Os3Sn7 (No. 229) by r2SCAN => ΔHf 0.05 eV per atom
InTa2S4 (No. 8) by r2SCAN => ΔHf -1.10 eV per atom
CuHgSBr (No. 51) by r2SCAN+D4 => ΔHf -0.37 eV per atom
hexagonal LaBr3 (P63/m) by r2SCAN+rVV10 => ΔHf -2.30 eV per atom [observed: formation enthalpy -904.3 kJ/mol (298.15 K, quoted from Cordfunke and Konings' critical assessment)]
PoO2 (No. 225) by HSE06 => ΔHf -0.82 eV per atom [observed: formation enthalpy -60 kcal/mol (298 K)]
ScBC (No. 187) by r2SCAN => ΔHf -0.67 eV per atom
LiSrP (No. 62) by r2SCAN+rVV10 => ΔHf -1.16 eV per atom
antiperovskite Sr3PbO (No. 221) by r2SCAN => ΔHf -1.67 eV per atom
PrPd5Cu2 (No. 139) by PBEsol => ΔHf -0.40 eV per atom
arsenopyrite-type OsAsS by r2SCAN => ΔHf -0.44 eV per atom
LuNi2Ge2 (No. 139) by r2SCAN => ΔHf -0.65 eV per atom
Bi2MoO6 (No. 42) by r2SCAN+rVV10 => ΔHf -1.79 eV per atom
KNaAl2Se4 (No. 97) by r2SCAN+rVV10 => ΔHf -1.25 eV per atom
Li4CdN2 (No. 160) by r2SCAN+rVV10 => ΔHf -0.27 eV per atom
LaRhIn (No. 189) by PBEsol => ΔHf -0.71 eV per atom
Hf4CuGe (No. 97) by r2SCAN => ΔHf -0.39 eV per atom
La2Cu (Pnma) by r2SCAN => ΔHf -0.12 eV per atom
2H-LiTaS2 (P63/mmc) by r2SCAN => ΔHf -1.41 eV per atom
AlHS2 (Pna21) by r2SCAN => ΔHf -0.81 eV per atom
Na3InP2 (No. 14) by r2SCAN => ΔHf -0.54 eV per atom
PaO (No. 221) by r2SCAN => ΔHf -2.51 eV per atom
SbTe2 (No. 164) by vdW-DF3-opt2 => ΔHf -0.04 eV per atom
RbSbCl3F (No. 11) by r2SCAN => ΔHf -1.76 eV per atom
Y2Ni2Ga (Immm) by r2SCAN => ΔHf -0.55 eV per atom
ThNi2B6 (No. 71) by r2SCAN => ΔHf -0.40 eV per atom
ZnIn2SnTe4 (No. 156) by r2SCAN+rVV10 => ΔHf -0.36 eV per atom
Ti2NH (No. 166) by r2SCAN => ΔHf -1.24 eV per atom
YPt2In7 (No. 139) by r2SCAN => ΔHf -0.59 eV per atom
(HF)2(NF3) (No. 8) by r2SCAN+D3 => ΔHf -1.08 eV per atom
LiIr2Ga (No. 225) by r2SCAN => ΔHf -0.35 eV per atom
Zr3AlC (No. 63) by r2SCAN => ΔHf -0.68 eV per atom
IrTeI (No. 164) by r2SCAN+rVV10 => ΔHf -0.21 eV per atom